First-principles data

r2SCAN+rVV10 predicts that F5 Na2 O1 Sb1 in No. 29 has a net spin moment of 0.00 μ_B/atom.
r2SCAN+rVV10 predicts that C-type lutetium disilicate has a cell volume per atom of 12.5 Å³/atom. Experimentally, it has a volume of 12.51 Å³/atom (293 K, diffraction).
DFT (r2SCAN) gives O6 Te2 Zr1 in No. 14 a static dielectric constant of 16.8.
r2SCAN+rVV10 gives Ge1 S1 Y1 in No. 129 a calculated band gap of 0.00 eV.
r2SCAN+rVV10 predicts that Br6 Ga3 Sb1 in No. 4 has a crystallographic density D<sub>x</sub> of 4.13 g/cm^3 and a crystal binding energy relative to isolated atoms of 2.81 eV atom⁻¹.
DFT (r2SCAN) gives ZnSCl2 in P1 a net spin moment of 0.00 μ_B/atom.
r2SCANh predicts that K7 O24 Pb1 Pd1 Ta7 in No. 160 has a net spin moment of 0.00 μ_B/atom.
r2SCAN+rVV10 predicts that Nb4O5 in P42/nmc has a largest atomic magnetic moment of 0.17 μ_B, a magnetization of 0.00 T and a min(E<sub>non</sub>-FM) − E<sub>FM</sub> of -13 meV per magnetic atom.
DFT (r2SCAN) predicts that Ru1 Si2 Y1 in No. 63 (elements: metals) has a minimum swap energy ΔE<sub>swap</sub> over pairs of unlike atoms of 1.75 eV.
DFT (r2SCAN) gives Ge1 Na2 O5 Ti1 in No. 129 a crystallographic density D<sub>x</sub> of 3.61 g/cm^3, a decomposition energy (negative if stable) of -12 meV atom⁻¹ and a crystal binding energy relative to isolated atoms of 5.21 eV atom⁻¹. As measured, Ge1 Na2 O5 Ti1 (P4/nmm) has a density of 3.56 g/cm³ (single crystal, X-ray density, X-ray diffraction).
DFT (r2SCAN) predicts that Ga1 In1 O6 Te1 in No. 150 has a crystallographic density D<sub>x</sub> of 6.71 g/cm^3, a decomposition energy (negative if stable) of 18 meV atom⁻¹ and a crystal binding energy relative to isolated atoms of 4.34 eV atom⁻¹.
DFT (r2SCAN) predicts that Ge1 O8 Zr3 in No. 215 has a static dielectric constant of 20.3.
DFT (r2SCAN) predicts that B1 Na1 O4 Si1 in No. 9 has a modulus of rigidity (G) of 71 GPa and a Young's modulus of 169 GPa.
DFT (r2SCAN) predicts that the (101) surface plane of Sr-åkermanite (distrontium magnesium disilicate) in No. 113 has an ionisation energy of 5.45 eV.
DFT (r2SCAN) predicts that Cu6Al19Se32 in Cm has a cell volume per atom of 23.6 Å³/atom.
r2SCAN+rVV10 gives FeW7Se15S in Cm (remark: the magnetic order is undecided) a net spin moment of 0.08 μ_B/atom.
an optimally tuned hybrid (PBE-based) predicts that Bi1 Na3 O4 in No. 13 has an optimally tuned short-range exact-exchange fraction of 24.0 % and a WF spread Ω for the orbital used to tune the hybrid of 0.92 Å².
hybrid DFT (HSE06) predicts that Ag16 Cl1 Mo1 S15 Se8 Sn7 in No. 1 has a calculated smallest valence-to-conduction band separation at the same k-point of 0.49 eV.
DFT (r2SCAN) gives Os3 Si4 W1 Y2 in No. 21 a net spin moment of 0.00 μ_B/atom.
DFT (r2SCAN) gives Ba3InO in Pm-3m a crystallographic density D<sub>x</sub> of 5.38 g/cm^3, a decomposition energy (negative if stable) of -24 meV atom⁻¹, a crystal binding energy relative to isolated atoms of 3.67 eV atom⁻¹ and a density of states at the Fermi energy of 0.68 per eV per atom.
r2SCAN+rVV10 gives Co2 K1 Nd2 Si2 in No. 139 an area-averaged γ of the equilibrium crystal shape (ECS) of 0.59 J/m², a percentage area of the main crystallographic form in the equilibrium habit of 62 %, a flatness of the minimum-surface-energy crystal shape of 3.46, an elongation of the Wulff polyhedron of 1, a particle sphericity from the Wulff construction of 0.72 and a formation energy at a particle size of 5 nm of -0.332 eV atom⁻¹.
DFT (r2SCAN) gives Ga2 La2 O7 Sr1 in No. 139 a bulk modulus of 168 GPa.
HSEsol predicts that As3 Bi1 Cs20 F8 S16 in No. 38 has a cell volume per atom of 35.8 Å³/atom.
r2SCAN+rVV10 predicts that AgMgF3 in Pnma has a net spin moment of 0.00 μ_B/atom.
DD-r2SCANH with spin-orbit coupling predicts that ordered Hf<sub>0.5</sub>Ti<sub>0.5</sub>O<sub>2</sub> in No. 141 has a DD-r2SCANH minimum direct gap minus fundamental gap of 0.00 eV.
DFT (r2SCAN) predicts that KIn3Cr2VCl12 in P1 has a cell volume per atom of 24.3 Å³/atom.
r2SCAN+rVV10 gives the (011) surface plane of Br1 Cd2 Cl5 Rb2 in No. 26 a surface energy per unit area of 0.33 J/m².
DFT (r2SCAN) gives MgSiB2 in P42/mmc a net spin moment of 0.00 μ_B/atom.
DFT (r2SCAN) predicts that Ca2AgAsSe in P-6m2 has a cell volume per atom of 24.6 Å³/atom.
r2SCAN+rVV10 gives Bi1 In1 Te1 in No. 62 a net spin moment of 0.00 μ_B/atom.
DFT (r2SCAN) predicts that Bi2 O2 Se3 Sr2 in No. 12 has a calculated band gap of 1.48 eV.
DFT (r2SCAN) predicts that Ba3 Ca1 Mg1 N6 Si2 in No. 2 has a crystallographic density D<sub>x</sub> of 4.72 g/cm^3, a decomposition energy (negative if stable) of 23 meV atom⁻¹ and a crystal binding energy relative to isolated atoms of 4.87 eV atom⁻¹.